Calculated properties

compound, symmetry, system, observed, method, remark, result
In(110), "Im-3m, no. 229", t_film = 5.4 Å, In (I4/mmm): work function 4.1 eV (approximate), RPBE, -, vacuum work function 3.87 eV
Nb2VCN2, "I4/mmm, no. 139", "neutral N vacancy defect (Va(N)), 30-atom supercell, elemental reference states", -, PBE, -, energy of formation 1.53 eV
rocksalt LiCl, "Fm-3m, no. 225", -, band gap 9.4 eV, HSE06, -, calculated energy gap 7.69 eV
B31 RhGe(001), -, t_film = 13.0 Å, -, rev-vdW-DF2, doubtful: it includes the strain energy of another functional's geometry, surface formation energy 1.77 J/m2
2H-MoS2, -, "substitutional Re on the Mo site (Re(Mo)), 1/8 substitution", -, PBE+D3(BJ), -, substitution energy 1.86 eV
GeSc2Te4, -, "Hg substituting for Sc in a sheet, 1 in 8", -, PBEsol, -, lattice constant a 4.107 Å; separation of the outermost nuclei along the surface normal 10.47 Å; ⟨d⟩ from the doped site to its 6 NNs 3.335 Å; ΔA_atom/A_atom -0.092 %
MgSiN2, "R-3m, no. 166", "substitutional Au on the Mg site (Au(Mg)), 1/7 substitution", -, r2SCAN+D4, doubtful: it includes the strain energy of another functional's geometry, substitution energy 7.62 eV
beta-GaS, "P63/mmc, no. 194", "two-dimensional crystal, thickness of 3 layers", -, r2SCAN+D3(BJ), -, E_vac − E_CBM 3.87 eV
HfTaTe4, P2/m, "sheet, 1 layer", -, rev-vdW-DF2, -, density of electronic states g(E) within roughly 0.2 eV on either side of the Fermi level 0.515 states/eV per atom
GeSi3C3Sn, P3m1, "neutral Ge-on-Si antisite (site 3 of 3), 32-atom cell, from the pure elements", -, PBEsol, doubtful: it includes the strain energy of another functional's geometry, energy of formation 0.93 eV
InGa3Se3S, P3m1, "neutral In interstitial, 32-atom cell, from the pure elements", -, PET-OMAD-S+D3(BJ) (machine-learned potential), -, energy of formation 1.71 eV
Al3Ga3As2P4, "Cm, no. 8", -, -, WC, -, ΔHf -0.46 eV per atom